Simulation summary

C₁₁H₁₃ON₄Cl [P1]
functional: r2SCAN+rVV10
calculated E_g (direct): 3.39 eV

Ag₂MnPdCl₆ [R3]
functional: HSE06
calculated E_g (direct): 2.34 eV

Sr₃Th₂HfP₆ [C2/m]
functional: HSE06
calculated E_g (direct): 1.04 eV
bandgap calculated with spin–orbit coupling (SOC): 0.46 eV
calculated direct band gap with SOC: 0.92 eV

ZnCo(TeO₃)Br₂ [Pccn]
functional: r2SCAN+U+rVV10
calculated E_g (direct): 3.45 eV
bandgap calculated with spin–orbit coupling (SOC): 3.37 eV

columbite-type zinc metavanadate
functional: HSE06
calculated E_g (direct): 3.54 eV
bandgap calculated with spin–orbit coupling (SOC): 3.51 eV
observed: ZnV2O6 (C2/m): smallest direct gap 2.6 eV (powder, diffuse reflectance), band gap 2.09 eV (powder, diffuse reflectance)

CuGa3As2Se2 [P-4m2]
functional: HSE06
calculated E_g (direct): 0.97 eV
bandgap calculated with spin–orbit coupling (SOC): 0.89 eV
calculated direct band gap with SOC: 0.89 eV

C₁₄H₂₀CuN₁₀O₈ [P1̄]
functional: HSE06
calculated E_g (direct): 4.20 eV

La₂CuPtO₆ [P2₁/c]
functional: HSE06
calculated E_g (direct): 2.21 eV